Simulation summary

Compound & Space group & System & Theory & Remark & Result & experiment \\
\hline
monoclinic Cu$_3$PS$_4$ & Pc, monoclinic & - & PBE & doubtful: it includes the strain energy of another functional's geometry & ΔE relative to the Pmn21 configuration 111.4 meV atom⁻¹ & - \\
cubic TiSi$_2$ (titanium silicide) & Fm-3m, cubic & - & PBE & - & total magnetic moment per atom 0.0 μB/atom & - \\
hexagonal CoSe (cobalt selenide) & P6$_3$/mmc, hexagonal & - & PBEsol & - & softest optical mode frequency at q = 0 (negative if unstable) 100.2 cm⁻¹ & - \\
LaScTa2S8 & Cm & - & MACE-MPA-0 (machine-learned potential) & - & volume 24 Å^3/atom & - \\
tetragonal ordered Hg$_{0.5}$Zn$_{0.5}$Te & P-4m2, tetragonal & - & PBE & - & softest optical mode frequency at q = 0 (negative if unstable) 29.72 cm⁻¹ & - \\
monoclinic ordered Ge$_{0.5}$Si$_{2.5}$N$_4$ & Pm, monoclinic & strained +2.25% in shear between [010] and [001] & LDA & - & directionally averaged hole effective mass (harmonic mean) 1.025 m₀ & - \\
orthorhombic Ca$_2$SnSb (calcium tin antimonide) & Amm2, orthorhombic & (010) plane strained biaxially by +2.4% & PBEsol & - & volume 30 Å^3/atom & - \\
rhombohedral NaHF$_2$ & R-3m, rhombohedral & ε_[0001] = -3.6%, uniaxial & MACE-MPA-0 (machine-learned potential) & - & volume 13 Å^3/atom & unstrained NaHF2 (R-3m): volume = 11.98 Å³/atom (diffraction) \\
MoSeTe & P-6m2 & -3% biaxial strain in the (0001) plane & rVV10 & without LO-TO splitting & top zone-centre optical mode 327 cm⁻¹ & - \\
orthorhombic Pt$_3$Cd$_3$In$_2$ intermetallic & Pmm2, orthorhombic & ε_[010] = -1.5%, uniaxial & MACE-MPA-0 (machine-learned potential) & - & volume 19 Å^3/atom & - \\
hexagonal Nb$_2$FeCo$_3$ intermetallic & P6$_3$/mmc, hexagonal & - & PBE & - & volume 13 Å^3/atom & - \\
monoclinic Fe$_3$CoB$_4$ (iron cobalt boride) & Pm, monoclinic & - & r2SCAN & - & total magnetic moment per atom 0.5 μB/atom & - \\
hexagonal Ga$_6$BSi$_2$ & P-62m, hexagonal & - & PBEsol & doubtful & DOS at the Fermi level 0.422 states/eV per atom & - \\
CuAlO2 & P4mm & - & LDA & doubtful & density of states within about 0.2 eV of the Fermi energy 0.272 states/eV per atom & - \\
SnMoO5 & Amm2 & - & PBE & - & ΔE$_f$ -1.6 eV/atom & - \\
cubic Ta$_3$SiC$_4$ & P-43m, cubic & - & PBEsol & - & ΔE$_f$ 0.1 eV/atom & - \\
tetragonal Na$_4$ZnTe$_2$Cl$_2$ & I4/mmm, tetragonal & - & PBE & - & volume 28 Å^3/atom & - \\
rhombohedral Hg$_3$Zn$_2$S$_3$Se$_2$ & R3m, rhombohedral & - & PBEsol & - & computed VBM–CBM gap 0.0 eV & - \\
rhombohedral BiFeO$_3$ (bismuth iron oxide) & R3m, rhombohedral & - & vdW-DF-C09 & doubtful: it includes the strain energy of another functional's geometry & ΔE$_f$ -1.4 eV/atom & - \\
tetragonal LaAsO$_4$ & I4$_1$/amd, tetragonal & pressurized to 4 GPa & HSE06+D3(BJ)-ATM & - & computed VBM–CBM gap 6.1 eV & - \\
tetragonal CuInSn intermetallic & I4mm, tetragonal & - & rev-vdW-DF2 & - & ΔE$_f$ 0.1 eV/atom & - \\
monoclinic PbCdSnTe$_3$ (lead cadmium tin telluride) & Cm, monoclinic & - & PET-OMat-S (machine-learned potential) & - & K$_0$ 22 GPa & - \\
cubic KCdCl$_3$ (potassium cadmium chloride) & Pm-3m, cubic & - & PBEsol & - & computed VBM–CBM gap 1.7 eV & - \\
tetragonal SrAl$_2$GeO$_6$ & P4/mmm, tetragonal & pressurized to 2 GPa & r2SCAN & - & density of states within about 0.2 eV of the Fermi energy 0.651 states/eV per atom & - \\
orthorhombic ordered Co$_2$Si$_{0.25}$Ge$_{0.75}$ & Imm2, orthorhombic & pressurized to 16 GPa & PBEsol & - & volume 10 Å^3/atom & - \\
SnGeSi2O8 & Cmmm & at 5 GPa & HSE06@PBE & - & computed min. direct gap 4.739 eV & - \\
SbB7P8 & Pmm2 & - & PBE+D3(BJ) & - & ΔE$_f$ 0.3 eV/atom & - \\
beta-GaSe & - & (0001) plane strained biaxially by -1% & LDA & - & total energy per atom referenced to zero strain 1.899 meV atom⁻¹; mean in-plane stress (negative in compression) -1.260 GPa & - \\
D03 Fe$_3$Ga & - & - & vdW-DF-C09 & - & density of states within about 0.2 eV of the Fermi energy 0.810 states/eV per atom; average Fermi velocity 2.608 10⁵ m/s; spin polarization ratio near the Fermi energy -39.63 %; maximum local spin moment 2.347 Bohr magnetons & ordered moment = 1.7 μB (for Fe) \\
HfNbTi2Si4 & Pmmm & -0.75% biaxial strain in the (100) plane & MACE-MPA-0 (machine-learned potential) & - & total energy per atom referenced to zero strain 1.068 meV atom⁻¹; mean in-plane stress (negative in compression) -1.480 GPa & - \\
monoclinic VCl$_2$ (vanadium chloride) & C2/m, monoclinic & (001) plane strained biaxially by -3% & LDA & - & maximum local spin moment 2.783 Bohr magnetons & - \\
4H-SiC & - & pressurized to 2.5 GPa & HSE06@PBE & - & computed VBM–CBM gap 3.2 eV & SiC (4H, P63mc) at ambient pressure: band gap = 3.26 eV (below 5 K) \\